Experiment gives Cd2 Sb2 Sr1 (P-3m1) a = 4.709, c = 7.822 Å (diffraction). Within r2SCAN+rVV10, Cd2 Sb2 Sr1 (space group No. 164) is found to have a cell parameter a of 4.723 Å and a length of lattice vector c of 7.816 Å.
Ba4 Cu3 Ge20 (space group No. 223) was studied in rev-vdW-DF2, where its E_form equals -0.3 eV/atom.